MACE-MPA-0 (machine-learned potential) predicts that LaAlTa2O8 in P2 has a ΔE_f of -3.15 eV/atom. r2SCAN-L predicts that Hf2Ga3 in P-1 has a ΔE_f of -0.29 eV/atom. DFT (LDA) predicts that TaNb2W4Ru in R-3m (remark: doubtful: it includes the strain energy of another functional's geometry) has a ΔE_f of -0.01 eV/atom. DFT (PBEsol) gives Mn4FePtNi4 in P4mm a ΔE_f of 0.04 eV/atom. DFT (r2SCAN) gives Zr2GeAs3 in P-4m2 a ΔE_f of -0.91 eV/atom. hybrid DFT (HSE06) gives La2ScSn2 in Immm a ΔE_f of -0.82 eV/atom. DFT (r2SCAN) predicts that Mo3VS8 in Pmm2 (remark: doubtful: it includes the strain energy of another functional's geometry) has a ΔE_f of -1.00 eV/atom. BEEF-vdW predicts that Co4Ni in Immm has a ΔE_f of 0.01 eV/atom. DFT (r2SCAN) predicts that La2SbSe in Imma has a ΔE_f of -1.90 eV/atom. DFT (PBEsol) gives MgHgSe2 in I-42d a ΔE_f of -0.69 eV/atom. WC predicts that Ca2AgSbS4 in Imma (Imma chemical order, 62% hetero-pairs) (remark: doubtful: it includes the strain energy of another functional's geometry) has a ΔE_f of -1.27 eV/atom. MACE-MPA-0 (machine-learned potential) gives Ba2Au5Sb2As in P-4m2 a ΔE_f of -0.50 eV/atom. PET-MAD-S 1.6 (machine-learned potential) gives Ca4ZnS5 in R-3m a ΔE_f of -2.10 eV/atom. DFT (LDA) predicts that CuAuNiSn2 in P3m1 has a ΔE_f of -0.17 eV/atom. PET-OMAD-S (machine-learned potential) predicts that InAl4N5 in Imm2 has a ΔE_f of -1.15 eV/atom. DFT (r2SCAN) gives MoCo2IrSi5 in Cm a ΔE_f of -0.40 eV/atom. DFT (LDA) gives HfZrTiTe6 in Cm (remark: doubtful: it includes the strain energy of another functional's geometry) a ΔE_f of -0.79 eV/atom. DFT (r2SCAN) predicts that Mg4Cd4Te3SSe4 in P1 has a ΔE_f of -0.88 eV/atom. DFT (PBEsol) predicts that SnGe7 in P-4m2 has a ΔE_f of 0.02 eV/atom. Measurements on AuCu3 (Pm-3m) find a formation enthalpy of -29 kJ/mol, or -0.074 eV/atom (320 K). OFR2 gives L12 AuCu3 in Pm-3m a ΔE_f of -0.04 eV/atom. hybrid DFT (HSE06) predicts that CuNi3Sn3 in Cm (remark: doubtful: it includes the strain energy of another functional's geometry) has a ΔE_f of -0.13 eV/atom. MACE-MPA-0 (machine-learned potential) gives In5SnSb2AsTe in P1 a ΔE_f of -0.15 eV/atom. DFT (r2SCAN) predicts that BaIr2Ga5 in Immm has a ΔE_f of -0.56 eV/atom. In the lab, Ni2In3 (P-3m1) shows a formation enthalpy of -103.6 kJ/mol (298.15 K, experimental value quoted from Schmid). DFT (PBEsol) gives Ni2In3 in P-3m1 a ΔE_f of -0.21 eV/atom.